Simulation summary

monoclinic CuAgZnSiTe4 (C2) by B3PW91 → calculated bandgap energy 1.3 eV
hexagonal titanium copper germanide (Ti3Cu4Ge2) (P-62m), (10-10)-oriented surface, 21.2 Å film by HISS → calculated bandgap energy 0.0 eV
Ca3IrIn3Ge2 (P-62m) by HSE06 hybrid DFT → calculated bandgap energy 0.0 eV
Hf3NbO (R-3m) by HSE06 hybrid DFT → calculated bandgap energy 0.0 eV
monoclinic titanium vanadium tin sulfide (Ti2VSn2S10) (C2/m), atomically thin sheet, 2 layers by HSEsol → calculated bandgap energy 0.7 eV
Ni2Fe2Pd3 (Cm) by HSE06 hybrid DFT → calculated bandgap energy 0.0 eV
FeWO4Cl (P4/nmm), sheet, 1 layer by HSE06 hybrid DFT (remark: not the ground state) → calculated bandgap energy 3.3 eV
thorium carbide (ThC), slab model of the (001) surface, about 8 Å thick, with Nb for the outermost Th by PBEsol+SOC → calculated bandgap energy 0.0 eV
Nb11Mo (Cmmm), (010) surface, 20.8 Å film by HSE03 → calculated bandgap energy 0.0 eV
monoclinic KAsF6 (010) (C2/m), 11.5 Å film by HSE06 hybrid DFT → calculated bandgap energy 8.4 eV
orthorhombic ordered PbSe0.5Te0.5 (Pmm2) by HSE06 hybrid DFT → calculated bandgap energy 0.9 eV [observed: PbSe0.5Te0.5 (alloy, Fm-3m): band gap = 0.3 eV (300 K, optical gap)]
tetragonal BaSr4Ca intermetallic (P4/mmm), (110)-oriented surface, 6.7 Å film by HSE06 hybrid DFT → calculated bandgap energy 0.0 eV
orthorhombic Ti2Sn intermetallic (Cmcm), (001)-oriented surface, 11.1 Å film by HSE06 hybrid DFT → calculated bandgap energy 0.0 eV
tetragonal WPd5Cu4 intermetallic (P4/mmm), (110)-oriented surface, 7.9 Å film by HISS → calculated bandgap energy 0.0 eV
Hf4AuSnN2 (P-6m2) by optPBE-vdW → calculated bandgap energy 0.0 eV
MgPbS2 (C2/m), (100) surface, 22.5 Å film by DFT (PBEsol) → calculated bandgap energy 1.2 eV